DFT results

monoclinic AgZnGaS3 (silver zinc gallium sulfide) [Cm], (010) slab, 5.7 Å slab by HISS -> calculated smallest direct gap 3.350 eV
(100)-oriented monoclinic Cs5H4Br surface [C2/m], 13.2 Å slab by BEEF-vdW -> calculated smallest direct gap 1.942 eV
(11-20)-oriented rhombohedral InAl3PAs3 surface [R3m], 8.1 Å slab by HISS -> calculated smallest direct gap 2.493 eV
orthorhombic MgZrN2 (magnesium zirconium nitride) [Pnma], (100) slab, 9.6 Å slab by r2SCAN+D3(BJ)-ATM -> calculated smallest direct gap 2.224 eV
Ga3Al2NP4 [Cm] by HISS -> calculated smallest direct gap 2.125 eV, hole conductivity effective mass (directional harmonic mean) 0.314 m_0
Ba3Se2Po [P-3m1], (10-10) surface, 16.4 Å film by HISS+SOC -> calculated smallest direct gap 1.804 eV
(110)-oriented monoclinic Cu2HfSe2Te surface [C2/m], 7.7 Å slab by HSE06 -> calculated smallest direct gap 2.046 eV
orthorhombic AuGaSe2 (gold gallium selenide) [Pna2_1], (010) slab, 8.5 Å slab by HSE06 -> calculated smallest direct gap 2.688 eV
(010)-oriented monoclinic InGa3N2Sb2 surface [Cm], 5.7 Å slab by HSE06 -> calculated smallest direct gap 1.290 eV
(110)-oriented m-hafnia surface, 10.8 Å slab by HSE06 -> calculated smallest direct gap 5.281 eV [measured: bulk HfO2 (monoclinic, P21/c): smallest direct gap 5.61 eV (powder, 300 K, diffuse reflectance)]
monoclinic ScBiO4 (scandium bismuth oxide) [P2/c], (001) slab, 5.3 Å slab by PBEsol -> calculated smallest direct gap 0.763 eV
(010)-oriented orthorhombic Li5NBr2 surface [Immm], 12.0 Å slab by r²SCAN -> calculated smallest direct gap 1.799 eV
tetragonal AuAsO4 [I-4] by HSEsol+SOC -> calculated smallest direct gap 3.833 eV
orthorhombic InGaAlP3 (indium gallium aluminum phosphide) [Cmc2_1], (110) slab, 3.9 Å slab by PBEsol+D3(BJ) -> calculated smallest direct gap 2.376 eV
(010)-oriented monoclinic In2B2PAs3 surface [Cm], 7.5 Å slab by HSE06 -> calculated smallest direct gap 0.989 eV
tetragonal Rb2OsO4 (rubidium osmium oxide) [I-42m], (101) slab, 5.1 Å slab by sX-LDA -> calculated smallest direct gap 2.192 eV
Ba2GeBi2 [C2/m], (010) surface, 6.9 Å film by sX-LDA -> calculated smallest direct gap 0.323 eV
(10-10)-oriented trigonal strontium zinc oxide surface [P3_121], 16.3 Å slab by HISS -> calculated smallest direct gap 4.221 eV [measured: SrZnO2 (Pnma): band gap 3.95 eV (nanostructure, optical absorption edge)]
monoclinic CsAu2F7 (cesium gold fluoride) [C2/c], (001) slab, 9.4 Å slab by HSE06 -> calculated smallest direct gap 4.153 eV
tetragonal In2AlN3 (indium aluminum nitride) [I-4m2], (100) slab, 6.7 Å slab by HSE12 -> calculated smallest direct gap 1.909 eV
(11-20)-oriented rhombohedral CdZn4S2Se3 surface [R3m], 7.9 Å slab by HSE06 -> calculated smallest direct gap 2.909 eV
(100)-oriented monoclinic gallium tantalate surface [C2/m], 18.0 Å slab by HSE03 -> calculated smallest direct gap 3.212 eV
rhombohedral InSbSeTe2 [R-3m], sheet, number of layers: 2 by PBEsol+D3 -> calculated smallest direct gap 0.523 eV
BaSiF6 [R-3m], (11-20) surface, 3.6 Å film by LDA -> calculated smallest direct gap 6.785 eV